Q: What does GGA-PBE give for rhombohedral tetraaluminium tricarbide (ε_biax = -1.6% in the (0001) plane)?
A: The average volume per atom is 11.3 Å^3/atom.
In the lab, unstrained Al4C3 (R-3m) shows a volume of 11.42 Å³/atom (diffraction).

Task: estimate the GGA-PBEsol result for copper(I) chromite (space group No. 12).
Answer: average volume per atom 10.5 Å^3/atom
As measured, CuCrO2 (R-3m) has a volume of 10.91 Å³/atom (diffraction).